Formula & Space group & System & Theory & Result & experiment \\
\hline
hexagonal Li3P & P63/mmc & +1% biaxial strain in the (0001) plane & PBEsol & unit-cell parameter a 4.272 angstrom; cell length c 7.551 angstrom; mass density 1.442 g/cc; average nearest-neighbour interatomic distance 2.490 angstrom; minimum distance from P to its nearest neighbors 2.466 angstrom; longest P bond length in the first coordination shell 2.768 angstrom & unstrained Li3P (Na3As type, P63/mmc): a = 4.26, c = 7.58 Å; unstrained Li3P (hexagonal, P63/mmc): density 1.43 g/cm³ \\
monoclinic ordered W0.5Mo0.5SSe & Pm & ε_[100] = +3%, uniaxial & PBE+D3(BJ) & unit-cell parameter a 5.743 angstrom; b lattice parameter 3.201 angstrom; cell length c 6.417 angstrom; mass density 7.384 g/cc; average nearest-neighbour interatomic distance 2.449 angstrom; minimum distance from W to its nearest neighbors 2.410 angstrom & - \\
trigonal GeSi2 & P3m1 & ε_[0001] = +2%, uniaxial & PBEsol & unit-cell parameter a 3.880 angstrom; cell length c 9.718 angstrom; mass density 3.377 g/cc; average nearest-neighbour interatomic distance 2.385 angstrom; minimum distance from Ge to its nearest neighbors 2.393 angstrom; longest Ge bond length in the first coordination shell 2.433 angstrom & - \\
monoclinic titanium orthosilicate (TiSiO4) & C2 & (010) biaxial strain, ε = -1% & PBEsol & unit-cell parameter a 14.18 angstrom; b lattice parameter 5.096 angstrom; cell length c 9.222 angstrom; mass density 2.658 g/cc; average nearest-neighbour interatomic distance 1.692 angstrom; minimum distance from Ti to its nearest neighbors 1.793 angstrom & - \\
rhombohedral BiAlO3 & R3c & +2.4% uniaxial strain along [0001] & PBEsol & unit-cell parameter a 5.360 angstrom; cell length c 13.62 angstrom; mass density 8.350 g/cc; average nearest-neighbour interatomic distance 1.970 angstrom; minimum distance from O to its nearest neighbors 1.886 angstrom; avg. transverse strain εT -0.263 % & unstrained BiAlO3 (R3c): a = 5.375, c = 13.391 Å (powder); unstrained BiAlO3 (perovskite, R3c): density 8.201 g/cm³ (from unit-cell volume) \\
Pb5S3Te2 & I4/mmm & - & LDA & unit-cell parameter a 4.317 angstrom; cell length c 30.24 angstrom; mass density 8.175 g/cc; average nearest-neighbour interatomic distance 2.924 angstrom & - \\
monoclinic PtPdTe4 & P2/m & (001) biaxial strain, ε = -1% & PBEsol & unit-cell parameter a 5.061 angstrom; b lattice parameter 4.001 angstrom; cell length c 7.054 angstrom; mass density 9.440 g/cc; average nearest-neighbour interatomic distance 2.685 angstrom; minimum distance from Pt to its nearest neighbors 2.683 angstrom & - \\
tetragonal CsRb2NiF5 & P4/mbm & - & PBE+U & unit-cell parameter a 7.646 angstrom; cell length c 6.480 angstrom & - \\
Al2CS & R3m & -2.4% biaxial strain in the (0001) plane & PBE & unit-cell parameter a 3.374 angstrom; cell length c 18.42 angstrom; mass density 2.690 g/cc; average nearest-neighbour interatomic distance 2.025 angstrom; minimum distance from S to its nearest neighbors 2.298 angstrom; longest S bond length in the first coordination shell 2.635 angstrom & - \\
orthorhombic Sr2FeGaO5 & Fmmm & - & PBE+U & unit-cell parameter a 7.934 angstrom; b lattice parameter 8.172 angstrom; cell length c 15.64 angstrom & - \\
Hg6Si2O7 & C2/m & -1% uniaxial strain along [010] & PBEsol & unit-cell parameter a 11.80 angstrom; b lattice parameter 7.542 angstrom; cell length c 6.088 angstrom; mass density 9.028 g/cc; average nearest-neighbour interatomic distance 1.838 angstrom; minimum distance from Si to its nearest neighbors 1.624 angstrom & Hg6Si2O7 (C2/m): a = 11.725, b = 7.698, c = 5.967 Å (Guinier X-ray powder diffraction, on the paper's own axes); unstrained Hg6Si2O7 (edgarbaileyite, C2/m): density 9.11 g/cm³ (calculated from cell data, X-ray cell) \\
hexagonal RhCo3 & P-6m2 & ε_[0001] = +1.2%, uniaxial & PBEsol & unit-cell parameter a 2.544 angstrom; cell length c 8.125 angstrom; mass density 10.20 g/cc; average nearest-neighbour interatomic distance 2.465 angstrom; minimum distance from Co to its nearest neighbors 2.439 angstrom; longest Co bond length in the first coordination shell 2.575 angstrom & - \\
K4AlTaCl12 & R-3m & - & PBEsol & unit-cell parameter a 6.905 angstrom; cell length c 34.55 angstrom; mass density 2.758 g/cc; average nearest-neighbour interatomic distance 2.511 angstrom; minimum distance from K to its nearest neighbors 3.056 angstrom; longest K bond length in the first coordination shell 3.474 angstrom & - \\
In2GaAs3 & Imm2 & - & PBEsol & unit-cell parameter a 4.201 angstrom; b lattice parameter 12.61 angstrom; cell length c 5.955 angstrom; mass density 5.517 g/cc; average nearest-neighbour interatomic distance 2.516 angstrom & - \\
hexagonal SbVSe4 & P63/mmc & (0001) biaxial strain, ε = -3.6% & PBE+D3(BJ) & unit-cell parameter a 3.407 angstrom; cell length c 25.46 angstrom; mass density 6.340 g/cc; average nearest-neighbour interatomic distance 2.635 angstrom; minimum distance from V to its nearest neighbors 2.497 angstrom; longest V bond length in the first coordination shell 2.497 angstrom & - \\
AuAg3In3Ga & Amm2 & -1% biaxial strain in the (010) plane & PBE & unit-cell parameter a 5.174 angstrom; b lattice parameter 6.356 angstrom; cell length c 9.923 angstrom; mass density 9.512 g/cc; average nearest-neighbour interatomic distance 2.914 angstrom; minimum distance from Au to its nearest neighbors 2.929 angstrom & - \\